Computed values

Q: What does DFT (r2SCAN) give for the (10-10) surface of Nb2RuCo3 (space group P63/mmc) (12.4 Å thick film)?
A: The work function is 4.1 eV.

Q: What does DFT (PBEsol) give for a (110) film of ScCuSe2 (about 11 Å thick (on the ordered crystal's own axes), with Te for the outermost Se)?
A: The electron affinity (EA) is 4.4 eV.

Task: estimate the r²SCAN+SOC result for BaAg2Ge2 (space group I4/mmm).
Answer: volume 23 A^3/atom
In experiments on it, the volume is 22.42 Å³/atom (diffraction).

Task: estimate the MS-PBEl result for the (101) surface of TaSn2 (space group I4/mcm) (10.8 Å film).
Answer: work function 4.2 eV

Q: What does r²SCAN+SOC give for BaSrMg12Zn8 (space group P-6m2)?
A: The E_form is -0.1 eV atom⁻¹.

Q: What does DFT (r2SCAN) give for Rh21NiPt2 (space group Immm)?
A: The volume is 14 A^3/atom.

Q: What does vdW-DF2 give for VSeSH (space group Pm)?
A: The hole effective mass (harmonic mean over directions) is 1.738 m0, the 50th-percentile optical transition energy is 2.971 eV and the mixing energy relative to VSe2H and VS2H in the R3m structure is -2.01 meV per atom.

Task: estimate the hybrid DFT (HSE06) result for ScCoRhSn (space group Pmmm).
Answer: total magnetic moment per atom 0.3 Bohr magnetons per atom

Q: What does HSE12 give for Na4AgCl5 (space group R-3m)?
A: The computed E_g^dir is 5.013 eV.

Task: estimate the HISS result for In7NiSe8 (space group P3m1) (two solute atoms near each other).
Answer: computed energy gap between occupied and unoccupied states 1.250 eV, total spin moment m_s of the cell 4 μ_B and highest spin moment of any atom 1.609 μ_B

Q: What does DFT (PBEsol) give for Ca3Mg2In2 (space group Immm)?
A: The volume is 28 A^3/atom.

Q: What does DFT (r2SCAN) give for F_O in aluminum monoxycarbide (Al2CO) (space group I-42d) (1-in-8 replacement)?
A: The substitution energy E_sub is 2.8 eV.

Task: estimate the HSEsol result for the (0001) surface of Ni3Au2In2 (space group R-3m) (20.0 Å thick film) (remark: doubtful: it includes the strain energy of another functional's geometry).
Answer: surface energy σ 1.2 J m⁻²

Task: estimate the DFT (PBEsol) result for Sn_Al (site 3 of 4) in Ru5Rh2Al7 (space group P2/m) (1-in-14 replacement).
Answer: substitution energy E_sub 1.1 eV

Task: estimate the hybrid DFT (HSE06) result for the (100) surface of Fe3PdNi6 (space group P21/m) (12.6 Å thick film).
Answer: total magnetic moment per atom 1.5 Bohr magnetons per atom

Q: What does PET-OMat-S (machine-learned potential) give for v_V^{0} in VPdNi4 (space group F-43m) (24-atom simulation cell, with respect to the elemental phases)?
A: The E_form is 3.2 eV.

Q: What does hybrid DFT (HSE06) give for the (100) surface of VPd2NiGe2 (space group P21/m) (18.6 Å thick film)?
A: The density of states within about 0.2 eV of the Fermi energy is 0.419 states/eV per atom.

Q: What does mTASK give for K2NaFeO3 (space group Cmme)?
A: The highest spin moment of any atom is 4.020 μ_B.

Task: estimate the DFT (PBEsol) result for the (100) surface of CaTiIr2Ge (space group I-4m2) (8.1 Å thick film).
Answer: density of states within about 0.2 eV of the Fermi energy 0.703 states/eV per atom

Q: What does hybrid DFT (HSE06) give for the (110) surface of YZrZn2 (space group P4/mmm) (9.6 Å thick film) (remark: doubtful: it includes the strain energy of another functional's geometry)?
A: The surface energy σ is 1.3 J m⁻².

Task: estimate the mBEEF result for Li4BaAs2 (space group R-3m).
Answer: electron effective mass 0.46 m0

Task: estimate the LDA+U result for Mn_Fe in tavorite FeSO4F (space group C2/c) (1-in-4 replacement) (remark: not the ground state).
Answer: total spin moment m_s of the cell 19 μ_B and highest spin moment of any atom 4.197 μ_B

Q: What does HSE12s give for Cd_Al in purple plague (AuAl2) (space group Fm-3m) (1-in-16 replacement)?
A: The density of states within about 0.4 eV of the Fermi energy is 0.266 states/eV per atom.

Task: estimate the rVV10 result for V_S^{0} (3-fold site) in Bi4As2S3 (space group P-3m1) (36-atom simulation cell, with respect to the elemental phases).
Answer: E_form 1.6 eV

Q: What does DFT (r2SCAN) give for Bi_Mn (site 1 of 2) in Cs2Mn3Se4 (space group Ibam) (1-in-12 replacement) (remark: not the ground state)?
A: The cell length a is 6.323 Å, the length of lattice vector b is 12.47 Å, the length of lattice vector c is 14.54 Å, the mean distance between the dopant and its 4 nearest neighbours is 2.898 Å and the per-atom volume change ΔV/V_0 is 2.568 %.

Task: estimate the WC result for Rh2Pd (space group P-3m1).
Answer: density of states within about 0.2 eV of the Fermi energy 1.661 states/eV per atom and Fermi-surface average of v_F 3.563 10⁵ m/s

Task: estimate the hybrid DFT (HSE06) result for Mg3Pd2Au4Zn3 (space group Imm2).
Answer: computed energy gap 0.0 eV

Q: What does hybrid DFT (HSE06) give for the (110) surface of V3Mo (space group Fm-3m) (4.2 Å thick film) (remark: doubtful: it includes the strain energy of another functional's geometry)?
A: The surface energy σ is 2.9 J m⁻².

Task: estimate the DFT (r2SCAN) result for Au_Zn in Mg2Cu3Zn (space group P63/mmc) (1-in-6 replacement).
Answer: density of states within about 0.4 eV of the Fermi energy 0.341 states/eV per atom

Q: What does hybrid DFT (HSE06) give for the (110) surface of triclinic copper tungstate (space group P-1) (3.4 Å thick film) (remark: not the ground state)?
A: The computed energy gap is 3.6 eV.
In experiments on CuWO4 (P-1), the optical gap is 2.3 eV (from a fit that assumes an indirect gap, at room temperature, by optical absorption, on a single crystal).

Task: estimate the PET-OMat-S (machine-learned potential) result for Ru3Pt2Ag (space group Cm).
Answer: E_form 0.2 eV atom⁻¹

Q: What does DFT (LDA) give for Ag3Sc2AlO6 (space group C2/m) (remark: doubtful)?
A: The hole effective mass (harmonic mean over directions) is 2.165 m0.